Computed values

- NdCoSi3 (I4mm): r2SCAN meta-GGA bulk resistivity at room temperature 25.7 micro-ohm cm
- Sr2CaSi2N2 (P21/m): r2SCAN meta-GGA bulk resistivity at room temperature 32.4 micro-ohm cm
- La₂CdSi₂ (P4/mbm): r2SCAN meta-GGA bulk resistivity at room temperature 72.8 micro-ohm cm
- V2AlC MAX phase (P63/mmc): DFT (PBEsol) bulk resistivity at room temperature 16.2 micro-ohm cm; vs observed: resistivity 80 μΩ cm (polycrystal, 295 K, four-probe)